{"compound": "monoclinic V₃Fe₂Co₃", "space_group": "No. 6", "method": "PBEsol", "remark": "doubtful", "formation energy [eV per atom]": -0.02}
{"compound": "rhombohedral RbAgF₆", "space_group": "No. 148", "method": "r2SCAN", "average volume per atom [Å³ per atom]": 15.4}
{"compound": "Zr6FeBi2", "space_group": "P-62m", "method": "HSE06", "calculated bandgap energy [eV]": 0.00}
{"compound": "orthorhombic VNb₂WSe₈", "space_group": "No. 25", "method": "rVV10", "D(E) averaged from about 0.4 eV below to about 0.4 eV above EF [states/eV per atom]": 0.467, "largest local magnetic moment (spin contribution) [Bohr magnetons]": 1.164}
{"compound": "rhombohedral ZnSc₂Se₄", "space_group": "No. 160", "method": "rev-vdW-DF2", "average volume per atom [Å³ per atom]": 25.4}
{"compound": "C2H6Zn", "space_group": "P21/c", "system": "at 2 GPa", "method": "r2SCAN+D3(BJ)", "average volume per atom [Å³ per atom]": 8.0, "measured": "C2H6Zn (P21/c) at ambient pressure: volume 10.61 Å³/atom (150 K, diffraction)"}
{"compound": "hexagonal RbCuSe", "space_group": "No. 194", "method": "r2SCAN", "mass density [g/cm^3]": 4.834, "mean nearest-neighbor separation [Å]": 2.790, "cell length a [Å]": 4.185, "lattice parameter c [Å]": 10.33, "mean distance between the rubidium site and the 12 closest atoms [Å]": 3.536}
{"compound": "orthorhombic V₅Tl", "space_group": "No. 65", "method": "r2SCAN", "Debye temperature from elastic wave velocities [K]": 409.8}
{"compound": "C10H6F2N4", "space_group": "P-1", "method": "LDA", "calculated bandgap energy [eV]": 1.52}
{"compound": "rhombohedral BaHfP₂", "space_group": "No. 166", "method": "r2SCAN", "D(E) averaged from about 0.2 eV below to about 0.2 eV above EF [states/eV per atom]": 0.127, "polycrystalline shear modulus in the Voigt-Reuss-Hill approximation [GPa]": 48.65, "aggregate Young's modulus Y (VRH) [GPa]": 120.5, "C11 [GPa]": 131.1, "C12 [GPa]": 36.50, "C13 [GPa]": 51.27}
{"compound": "cubic HfSi₅N₈", "space_group": "No. 216", "method": "SevenNet-0+D3(BJ) (machine-learned potential)", "wavenumber of the lowest-lying optical phonon at the Brillouin zone centre (negative if imaginary) [cm^-1]": 179.5}
{"compound": "tetragonal FePt₃Cd₂", "space_group": "No. 123", "method": "PBEsol+SOC", "net spin moment [μB per atom]": 0.59}
{"compound": "Co2Pt2Ni3", "space_group": "C2/m", "system": "+2.4% uniaxial strain along [010]", "method": "HSE03", "calculated bandgap energy [eV]": 0.00}
{"compound": "D022 zirconium trialuminide", "space_group": "No. 139", "method": "MS2", "average volume per atom [Å³ per atom]": 17.4}
{"compound": "borazine (BNH₂)", "system": "at 1.5 GPa", "method": "HSE06+D3(BJ)", "calculated smallest direct gap [eV]": 6.580, "direction-averaged hole mass mh (harmonic mean) [m_0]": 5.304}
{"compound": "monoclinic BaZn₂", "space_group": "No. 15", "method": "HSE06", "D(E) averaged from about 0.4 eV below to about 0.4 eV above EF [states/eV per atom]": 0.530}
{"compound": "monoclinic FePTe", "space_group": "No. 14", "method": "PBEsol", "Debye temperature from elastic wave velocities [K]": 513.1}
{"compound": "cubic ordered IrAl₀.₅Ga₀.₅", "space_group": "No. 225", "method": "TM", "average volume per atom [Å³ per atom]": 13.5}
{"compound": "NaTaO3", "space_group": "Cmmm", "method": "N12-SX", "electron band mass [m_0]": 0.51}
{"compound": "C4H12Br4FeN", "space_group": "F-43m", "method": "r2SCAN+D3(BJ)", "formation energy [eV per atom]": -0.42}
{"compound": "Mn6GaGe", "space_group": "P4/mmm", "method": "PBEsol", "remark": "not the ground state", "wavenumber of the lowest-lying optical phonon at the Brillouin zone centre (negative if imaginary) [cm^-1]": 122.7}
{"compound": "tetragonal Ba₄AsTe₂Br", "space_group": "No. 139", "method": "MS-B86bl", "average volume per atom [Å³ per atom]": 42.9}
{"compound": "Na2MgZrSeS3", "space_group": "Pm", "method": "PET-MAD-S 1.6 (machine-learned potential)", "average volume per atom [Å³ per atom]": 20.9}
{"compound": "rhombohedral K₂MnGeF₆", "space_group": "No. 148", "system": "spins parallel", "method": "r2SCAN50", "calculated bandgap energy [eV]": 7.54}
{"compound": "MgCd2Hg2Te5", "space_group": "Imm2", "system": "+3% biaxial strain in the (001) plane", "method": "HSE06", "calculated bandgap energy [eV]": 0.87}
{"compound": "trigonal CrVZrN₃", "space_group": "No. 156", "method": "OFR2", "remark": "doubtful: it includes the strain energy of another functional's geometry", "formation energy [eV per atom]": -1.24}
{"compound": "orthorhombic FeCoSi", "space_group": "No. 62", "system": "-1.2% biaxial strain in the (010) plane", "method": "r2SCAN", "net spin moment [μB per atom]": 0.90}
{"compound": "monoclinic ordered MnGe₂Se₀.₅Te₂.₅", "space_group": "No. 12", "method": "SevenNet-0 (machine-learned potential)", "remark": "not the ground state", "wavenumber of the lowest-lying optical phonon at the Brillouin zone centre (negative if imaginary) [cm^-1]": -58.15}
{"compound": "trigonal GaAl₂Sb₃", "space_group": "No. 156", "system": "P3m1 order with 17% unlike pairs", "method": "PET-OMat-S (machine-learned potential)", "energy difference ΔE with respect to the P63mc ordered configuration [meV/atom]": -0.474}
{"compound": "hexagonal Pt₅Cu", "space_group": "No. 189", "method": "SevenNet-l3i5 (machine-learned potential)", "bulk modulus K [GPa]": 206}
{"compound": "tetragonal bismuth oxyselenide (Bi₂O₂Se)", "space_group": "No. 139", "system": "+0.75% shear strain between [001] and [100]", "method": "HISS+SOC", "calculated bandgap energy [eV]": 1.16}
{"compound": "monoclinic CrRh₂", "space_group": "No. 8", "method": "MACE-MPA-0 (machine-learned potential)", "average volume per atom [Å³ per atom]": 13.5}